{"formula": "GaAl₃N₃As", "sg": "P3m1, no. 156", "xc": "HSE12s", "volume per atom [Å^3/atom]": 13.0}
{"formula": "body-centered cubic Na", "case": "-2.25% biaxial strain in the (111) plane", "xc": "r²SCAN+D3(BJ)-ATM", "remark": "doubtful: the k-mesh, or the interpolation on it, may be too coarse", "volume per atom [Å^3/atom]": 35.3, "measured": "unstrained Na (Im-3m): volume = 39.49 Å³/atom (293 K, diffraction)"}
{"formula": "InGaAl3Sb5", "sg": "R3m", "xc": "PET-MAD-S 1.6 (machine-learned potential)", "volume per atom [Å^3/atom]": 30.5}
{"formula": "Ru2Si3", "sg": "I4/mmm", "xc": "DFT-PBEsol", "volume per atom [Å^3/atom]": 12.8, "measured": "Ru2Si3 (P-4c2): volume = 13.47 Å³/atom (diffraction)"}